rhombohedral NbRu3 [R-3m, no. 166] by HSEsol => atomic volume 14 A^3/atom
InGa2AlP4 [P-42m] by PET-OMAD-S+D3(BJ) (machine-learned potential) => atomic volume 21 A^3/atom
trigonal Hf3ZrSn2C2 [P3m1, no. 156] by BLYP => atomic volume 18 A^3/atom
CaCN2 [R-3m] by PET-OMAD-S (machine-learned potential) => atomic volume 14 A^3/atom [experimental value: volume = 14.54 Å³/atom (diffraction)]
ZrTa3Si4Te4 [I4mm], +1.2% biaxial strain in the (001) plane by r²SCAN+D3(BJ)-ATM+SOC => atomic volume 22 A^3/atom
cubic NbRu2Ge [Fm-3m, no. 225] by TM => atomic volume 15 A^3/atom
hexagonal BaAgSb [P-6m2, no. 187] by SCAN => atomic volume 32 A^3/atom [experimental value: BaAgSb (P63/mmc): volume = 30.99 Å³/atom (diffraction)]
LiNbO2 [P63/mmc], +2.4% biaxial strain in the (11-20) plane by PET-OMat-S (machine-learned potential) => atomic volume 10 A^3/atom [experimental value: unstrained LiNbO2 (P63/mmc): volume = 9.66 Å³/atom (diffraction)]